Q: What does r2SCAN+rVV10 give for zinc-blende AlAs?
A: The crystal density is 3.72 g/cm³, the energy relative to competing phases is -608 meV atom⁻¹ and the atomisation energy per atom is 4.01 eV atom⁻¹.
As measured, it has a density of 3.76 g/cm³ (cubic, 300 K) and a cohesive energy of 3.86 eV per atom (four-coordinate structure).

Q: What does r²SCAN give for Ta<sub>2</sub>Fe<sub>7</sub> in Fmmm?
A: The calculated bandgap is 0.00 eV.

Task: estimate the r²SCAN result for the (11-1) surface of PbBiVO5 in C2/m.
Answer: surface formation energy 0.32 J/m2

Q: What does r2SCAN+rVV10 give for CuMgInTe<sub>3</sub> in C222?
A: The modulus of elasticity in shear is 18 GPa and the elastic modulus is 47 GPa.

Task: estimate the r²SCAN result for Co<sub>2</sub>Ge in Pnma.
Answer: modulus of elasticity in shear 86 GPa and elastic modulus 225 GPa

Task: estimate the r2SCAN+U result for W<sub>7</sub>Sb(P<sub>2</sub>O<sub>7</sub>)<sub>8</sub> in P-1 (remark: the magnetic order is undecided).
Answer: largest atom-resolved magnetic moment 0.98 μB, net magnetization 0.10 T and energy by which FM order is favored over the best competing order 0.0 meV per magnetic atom

Task: estimate the r2SCAN+rVV10 result for a (312)-oriented ordered ZnSe<sub>0.2</sub>S<sub>0.8</sub> surface in I-4.
Answer: surface formation energy 0.66 J/m2

Q: What does r²SCAN give for Zr<sub>2</sub>CBr<sub>2</sub> in P-3m1?
A: The ΔE<sub>f</sub> is -1.45 eV atom⁻¹.

Task: estimate the r²SCAN result for a (111)-oriented NbPd<sub>6</sub>Ag surface in P4/mmm.
Answer: surface formation energy 1.82 J/m2

Q: What does r2SCAN+rVV10 give for ordered In<sub>0.5</sub>Ga<sub>0.5</sub>Bi in P4/nmm?
A: The ΔE<sub>f</sub> is 0.04 eV atom⁻¹.

Q: What does r²SCAN give for an isolated Ir solute atom in Nb<sub>5</sub>N<sub>6</sub> in P6<sub>3</sub>/mcm?
A: The solution enthalpy ΔH<sub>sol</sub> of iridium is 2.67 eV, the ΔH<sub>sol</sub>(Ir) at saturation is 2.94 eV and the Ir solute misfit volume ΔV is -0.6 Å³.

Q: What does the study of a defect (r2SCAN, against HSE06's band edges) give for V on Ga's site in Ga7BN8 in Cm?
A: The ΔH<sub>f</sub> of the defect at E<sub>F</sub> = E<sub>VBM</sub> + E<sub>g</sub>/2 in its most favorable growth limit is 1.09 eV.

Q: What does r2SCAN+rVV10 give for orthorhombic Sb<sub>2</sub>S<sub>3</sub>?
A: The V/N is 24.7 Å³/atom.
When it is measured, the volume is 24.38 Å³/atom (293 K, diffraction).

Q: What does r2SCAN+rVV10 give for Y<sub>2</sub>GaAs in Cmcm?
A: The crystal density is 5.51 g/cm³, the energy relative to competing phases is 16 meV atom⁻¹, the atomisation energy per atom is 4.98 eV atom⁻¹ and the density of states at the Fermi level is 0.39 per eV per atom.

Task: estimate the r2SCANh result for Ag<sub>2</sub>GaAlS<sub>4</sub> in I-4.
Answer: V/N 21.3 Å³/atom

Q: What does r²SCAN give for Ni<sub>13</sub>Ga<sub>9</sub> in C2/m?
A: The magnetization M is 0.00 Bohr magnetons per atom.

Q: What does r2SCAN+U give for Mg<sub>3</sub>SnV<sub>16</sub>O<sub>36</sub> in I4?
A: The magnetization M is 0.00 Bohr magnetons per atom.

Q: What does r2SCAN+rVV10 give for Ag<sub>2</sub>CdSnTe<sub>2</sub>Se<sub>2</sub> in C2?
A: The ΔE<sub>f</sub> is -0.30 eV atom⁻¹.

Q: What does r2SCAN, quasi-harmonic to first order give for FePO<sub>4</sub> in Cmcm?
A: The average linear CTE at 300 K (r2SCAN) is 9.1 10⁻⁶/K, the mean linear CTE (300–1000 K, r2SCAN) is 10.5 10⁻⁶/K, the thermodynamic Gruneisen parameter γ<sub>th</sub> at T = 300 K from the r2SCAN meta-GGA is 1.07 and the isochoric temperature derivative of pressure at 300 K from r2SCAN is 2.67 MPa/K.

Task: estimate the r2SCAN+D4 result for Zr2AsTe2 in R-3m.
Answer: modulus of elasticity in shear 26 GPa and elastic modulus 63 GPa

Task: estimate the a search for surface states (r2SCAN) result for ordered Cs<sub>0.5</sub>Li<sub>0.5</sub>Cl in P4/nmm (face: (0 0 1)).
Answer: calculated extent of occupied surface states into the band gap 0.01 eV

Q: What does r²SCAN give for the (100) surface of Ca8La in I4/mmm?
A: The vacuum work function is 2.88 eV.

Task: estimate the r2SCAN+U result for beta-BiFeO<sub>3</sub> in Pnma.
Answer: crystal density 8.64 g/cm³
Experimentally, BiFeO3 (R3c) has a density of 8.38 g/cm³ (bulk).

Q: What does r2SCAN+rVV10 give for a V<sub>S</sub><sup>×</sup> center in rhombohedral ZnIn<sub>2</sub>S<sub>4</sub> in R3m?
A: The change in net magnetic moment per vacancy is 0.00 μB.

Q: What does HSE give for LiTa<sub>3</sub>O<sub>8</sub> in P2<sub>1</sub>/c?
A: The calculated bandgap is 5.27 eV.

Q: What does HSE give for Fe<sub>15</sub>NiP<sub>64</sub> in C2?
A: The calculated bandgap is 0.93 eV.

Q: What does GGA-PBEsol give for ZrGeTe in P4/nmm?
A: The bulk modulus K is 101 GPa.

Task: estimate the a hybrid's calculation of manganese's light (HSE06 ΔSCF on r2SCAN+U's structure, scaled to measurement) result for MgHfF<sub>6</sub> in Fm-3m.
Answer: emission energy E<sub>em</sub> of Mn²⁺ 2.197 eV

Q: What does DD-RSH-CAM with spin-orbit coupling give for AgZn<sub>3</sub>InS<sub>5</sub> in P1?
A: The calculated smallest vertical gap relative to the band gap E<sub>g</sub>, both from DD-RSH-CAM is 0.00 eV.

Q: What does HSE06 with spin-orbit coupling where it matters, averaged at 300 K, over all directions give for stannite CuZn2InS4 in I-42m?
A: The direction-averaged hole mass from HSE06 is 0.85 m₀.

Task: estimate the HSE result for triclinic Ga₇Ti₈RuF₄₈ in P-1.
Answer: crystal density 3.58 g/cm³ and energy relative to competing phases 28 meV atom⁻¹

Task: estimate the GGA-PBEsol result for the (111) surface of HfTaN in P4/nmm.
Answer: vacuum work function 3.20 eV